First-principles data

Task: estimate the PBE result for zinc-blende ZnS in F-43m.
Answer: static dielectric constant κ 9
Measurements on it find a static permittivity of 8.32 (experimental value quoted from earlier work).

Task: estimate the PBEsol result for arsenopyrite (FeAsS) (-0.75% biaxial strain in the (001) plane).
Answer: computed direct band gap 0.949 eV
Experimentally, unstrained FeAsS (P21/c) has a band gap of 0.78 eV.

Q: What does PET-OMAD-S (machine-learned potential) give for Nb6WC2N5 in P3m1?
A: The average volume per atom is 11 Å^3/atom.

Task: estimate the PBE result for ZrGeSi4N8 in Pm (-3.6% biaxial strain in the (001) plane).
Answer: average electron effective mass 1.10 m_e

Q: What does PBE give for MoCrNi2 in P4/mmm (+1.2% biaxial strain in the (001) plane) (remark: doubtful)?
A: The perpendicular strain ε_⊥ along the (001) normal is -1.292 %.

Task: estimate the SevenNet-0 (machine-learned potential) result for Co5Cu in P-6m2.
Answer: average volume per atom 11 Å^3/atom

Task: estimate the PW91 result for Hf5ZrN6 in P-6m2.
Answer: near-Fermi-level density of states (DOS, window half-width ≈ 0.4 eV) 0.250 states/eV per atom

Task: estimate the PET-OMAD-S (machine-learned potential) result for YNbB4 in Pmmm.
Answer: lowest zone-center optical phonon frequency (negative if imaginary) 208.8 cm⁻¹

Task: estimate the optB86b-vdW result for Sc3AlO6 in R3 (on the lattice of Ga3AlO6).
Answer: computed band gap 4.7 eV

Task: estimate the PBE result for HfVSe4 in P4/mmm.
Answer: highest spin moment of any atom 1.946 μB

Task: estimate the PBE result for Li2HfO3 in C2/m (remark: doubtful: it includes the strain energy of another functional's geometry).
Answer: formation energy from the elements -2.7 eV/atom
In the lab, Li2HfO3 (monoclinic, C2/c) shows a formation enthalpy of -1774 kJ/mol (298 K).

Task: estimate the PBE result for NbV2W3 in Cmmm.
Answer: computed band gap 0.0 eV

Q: What does vdW-DF-C09 give for Hg2SSe in P3m1?
A: The average volume per atom is 28 Å^3/atom.

Q: What does PBEsol give for Be2Zn3S4Se in R3m (+2.4% uniaxial strain along [11-20])?
A: The c is 45.19 angstrom, the mass density is 3.897 g cm⁻³, the mean nearest-neighbour (NN) spacing is 2.197 angstrom, the minimum first-shell coordination distance d_min of Be is 2.081 angstrom, the longest Be bond length in the first coordination shell is 2.271 angstrom and the avg. transverse strain ε_T is -0.644 %.

Task: estimate the GW (G₀W₀@PBE) result for B3N2P in Imm2 (+1.5% shear strain between [001] and [100]).
Answer: computed band gap 1.8 eV

Task: estimate the PBEsol result for Mo3N2 in R3m.
Answer: average volume per atom 11 Å^3/atom

Q: What does SevenNet-0+D3(BJ) (machine-learned potential) give for CsCl-type RbCl (+1% biaxial strain in the (111) plane)?
A: The E(ε) − E(0) is 0.539 meV atom⁻¹ and the average in-plane stress (tensile positive) is 0.281 GPa.

Q: What does r2SCAN+D3(BJ) give for MgCd2ZnO4 in P3m1?
A: The average electron effective mass is 0.17 m_e.

Task: estimate the PET-OMat-S (machine-learned potential) result for TiMoHf2 in Fm-3m.
Answer: bulk elastic modulus 117 GPa

Q: What does PBEsol give for MnCr2CoGe2 in P3m1 (remark: not the ground state)?
A: The mass density is 8.383 g cm⁻³, the mean nearest-neighbour (NN) spacing is 2.440 angstrom, the lattice parameter a is 4.065 angstrom, the c is 5.027 angstrom and the average distance from the Cr site to its 14 nearest neighbors is 2.666 angstrom.

Q: What does PET-OMat-S (machine-learned potential) give for Bi3N5 in Imm2?
A: The arithmetic mean of the Voigt and Reuss shear moduli is 27.33 GPa, the VRH-averaged elastic modulus E is 74.67 GPa, the ν (Hill average) is 0.366, the polycrystalline longitudinal sound velocity is 3.727 km s⁻¹, the speed of sound (shear waves, polycrystal) is 1.714 km s⁻¹ and the elastic Debye temperature θ_D is 230.4 K.

Task: estimate the rev-vdW-DF2 result for Ta2N2PI in Pc.
Answer: average volume per atom 20 Å^3/atom

Task: estimate the r²SCAN result for TaNb2C3 in Immm (+2% biaxial strain in the (001) plane, other dimensions held).
Answer: near-Fermi-level density of states (DOS, window half-width ≈ 0.2 eV) 0.340 states/eV per atom, E(ε) − E(0) 20.62 meV atom⁻¹ and average in-plane stress (tensile positive) 14.10 GPa

Task: estimate the MACE-MPA-0 (machine-learned potential) result for KBiTi2O6 in C2/m.
Answer: formation energy from the elements -2.6 eV/atom

Task: estimate the PBEsol result for Ga3AlP3As in R3m (-4.5% biaxial strain in the (11-20) plane, other dimensions held).
Answer: computed band gap 0.7 eV

Task: estimate the Stillinger-Weber (force field) result for Hg5S4Se in Cm.
Answer: bulk elastic modulus 65 GPa

Task: estimate the RPBE result for LaMnFeGe2 in I-4m2 (remark: doubtful).
Answer: near-Fermi-level density of states (DOS, window half-width ≈ 0.2 eV) 0.514 states/eV per atom, spin polarization P close to the Fermi level 27.99 % and highest spin moment of any atom 2.987 μB

Task: estimate the LDA result for NaScF4 in R-3m.
Answer: average volume per atom 11 Å^3/atom
Measurements on NaScF4 (P31) find a volume of 12.50 Å³/atom (293 K, diffraction).

Q: What does PBEsol give for BaCaHfZrO6 in Pmmm (remark: doubtful)?
A: The directionally averaged hole effective mass (harmonic mean) is 1.232 m_e.

Q: What does r²SCAN give for antifluorite Rb2Se (at 4 GPa)?
A: The lattice parameter a is 7.595 angstrom, the mass density is 3.789 g cm⁻³, the mean nearest-neighbour (NN) spacing is 3.289 angstrom, the minimum first-shell coordination distance d_min of Rb is 3.289 angstrom, the longest Rb bond length in the first coordination shell is 3.289 angstrom and the ΔV/V is -16.11 %.
In experiments on Rb2Se (Fm-3m) at ambient pressure, a = 8.019 Å (diffraction). In experiments on Rb2Se (cubic, Fm-3m) at ambient pressure, the density is 3.22 g/cm³ (298 K).

Q: What does PET-OMAD-S (machine-learned potential) give for ZrNbN2 in P-6m2?
A: The average volume per atom is 11 Å^3/atom.

Task: estimate the PBEsol result for HgIn2S4 in I-4.
Answer: formation energy from the elements -0.5 eV/atom